ilmenite-type ZnSnO3 (R-3), at 10 GPa | SCAN0 | calculated band gap 4.75 eV; vs lab value: ZnSnO3 (R-3) at ambient pressure: optical gap 3.7 eV (at an unstated temperature, by optical absorption)